Calculated properties

1. Al1 Ca1 Pd1 Si2 (I-4m2, #119): MACE-MPA-0 (machine-learned potential) (remark: without LO-TO splitting) top zone-centre optical mode 400 1/cm
2. Ge2 N8 Pb1 Si3 (R-3m, #166): PET-OMat-S+D3(BJ) (machine-learned potential) (remark: without LO-TO splitting) top zone-centre optical mode 828 1/cm
3. Pd1 Ru7 Si4 (I-42m, #121): PET-OMat-S (machine-learned potential) (remark: without LO-TO splitting) top zone-centre optical mode 381 1/cm
4. Au3 Zr1 (I4/mmm, #139): PBEsol (remark: without LO-TO splitting) top zone-centre optical mode 170 1/cm
5. As2 Ga4 In1 Sb3 (R3m, #160): PBEsol (remark: without LO-TO splitting) top zone-centre optical mode 250 1/cm
6. Ag2 Pd3 Pt1 S6 (P-3m1, #164), external pressure of 8 GPa: HSE06 (remark: without LO-TO splitting) top zone-centre optical mode 379 1/cm
7. Ge3 Si1 V4 Zr4 (I4mm, #107): PET-MAD-S 1.6 (machine-learned potential) (remark: without LO-TO splitting) top zone-centre optical mode 344 1/cm
8. Ag1 Zn2 Zr1 (Fm-3m, #225): PET-OMat-S (machine-learned potential) (remark: without LO-TO splitting) top zone-centre optical mode 201 1/cm
9. Al2 Cu1 Sc3 (P4/mmm, #123): HSE06 (remark: without LO-TO splitting) top zone-centre optical mode 287 1/cm
10. Ag2 Ba1 Se1 Si1 Te3 (Cm, #8): SevenNet-l3i5 (machine-learned potential) (remark: without LO-TO splitting) top zone-centre optical mode 365 1/cm
11. As1 Ga3 In2 P4 (Imm2, #44): r²SCAN (remark: without LO-TO splitting) top zone-centre optical mode 364 1/cm
12. Mg1 Sc2 Zr1 (P4mm, #99): PET-MAD-S 1.6 (machine-learned potential) (remark: without LO-TO splitting) top zone-centre optical mode 244 1/cm
13. As1 Cu3 S4 (P-43m, #215), +2% uniaxial deformation along [110], cell otherwise fixed: PET-OMat-S (machine-learned potential) (remark: without LO-TO splitting) top zone-centre optical mode 303 1/cm
14. Cr3 V1 (Immm, #71): r²SCAN (remark: without LO-TO splitting) top zone-centre optical mode 352 1/cm
15. SrMgAl4 (P6/mmm), -1% uniaxial strain along [11-20]: r²SCAN (remark: doubtful: the k-mesh, or the interpolation on it, may be too coarse; without LO-TO splitting) top zone-centre optical mode 330 1/cm
16. Al3 Hf2 Nb2 (P6/mmm, #191): PET-OMat-S (machine-learned potential) (remark: without LO-TO splitting) top zone-centre optical mode 457 1/cm
17. Cd1 Sn1 Te4 Zn2 (I-4, #82), -0.75% strain applied along the [001] axis: HSE06 (remark: without LO-TO splitting) top zone-centre optical mode 168 1/cm
18. FrNa2AsSe4 (I-42m): PBEsol (remark: without LO-TO splitting) top zone-centre optical mode 284 1/cm
19. NiAs-type BaO (P63/mmc): r²SCAN (remark: without LO-TO splitting) top zone-centre optical mode 432 1/cm; vs lab value: BaO (Fm-3m): highest zone-centre phonon 146 cm⁻¹ (infrared TO mode)
20. O6 Ru1 Sr1 Te1 (P312, #149), -2.4% strain applied along the [0001] axis: r²SCAN (remark: without LO-TO splitting) top zone-centre optical mode 679 1/cm
21. Ga1 In1 Te4 Zn1 (I-4, #82): PET-OMAD-S (machine-learned potential) (remark: without LO-TO splitting) top zone-centre optical mode 215 1/cm
22. Cu1 K1 Mg1 S2 (P2/c, #13), external pressure of 4.5 GPa: PBEsol (remark: without LO-TO splitting) top zone-centre optical mode 437 1/cm
23. Nb1 O4 Y1 (I4_1/amd, #141): MACE-MPA-0 (machine-learned potential) (remark: without LO-TO splitting) top zone-centre optical mode 873 1/cm; vs lab value: Nb1 O4 Y1 (M fergusonite (monoclinic), C2/c): highest zone-centre phonon 815 cm⁻¹ (powder, Raman-active modes only, Raman spectroscopy)
24. As2 Se1 Th2 (P-3m1, #164): SevenNet-0 (machine-learned potential) (remark: without LO-TO splitting) top zone-centre optical mode 141 1/cm
25. B1 Te1 (P-3m1, #164): rVV10 (remark: without LO-TO splitting) top zone-centre optical mode 977 1/cm
26. Rh1 Sn2 (I4/mcm, #140), ε_biax = +3% in the (110) plane, all other strains zero: HSE06 (remark: without LO-TO splitting) top zone-centre optical mode 200 1/cm
27. ZrNbRe2 (P4/mmm), +3.38% shear strain between [100] and [001]: r²SCAN (remark: without LO-TO splitting) top zone-centre optical mode 283 1/cm
28. Hg1 S4 Zn3 (Cm, #8), external pressure of 1.5 GPa: MACE-MPA-0 (machine-learned potential) (remark: without LO-TO splitting) top zone-centre optical mode 316 1/cm
29. Ga1 Y1 (Cmcm, #63): SevenNet-0 (machine-learned potential) (remark: without LO-TO splitting) top zone-centre optical mode 182 1/cm
30. In2 N4 Sn1 Zn1 (I-4, #82): PET-OMAD-S+D3(BJ) (machine-learned potential) (remark: without LO-TO splitting) top zone-centre optical mode 619 1/cm
31. Li1 Rh1 Se2 (P-3m1, #164): PBEsol (remark: without LO-TO splitting) top zone-centre optical mode 307 1/cm
32. B1 S1 Ta1 (R-3m, #166), in the unit cell of TaBSe: rVV10 (remark: without LO-TO splitting) top zone-centre optical mode 609 1/cm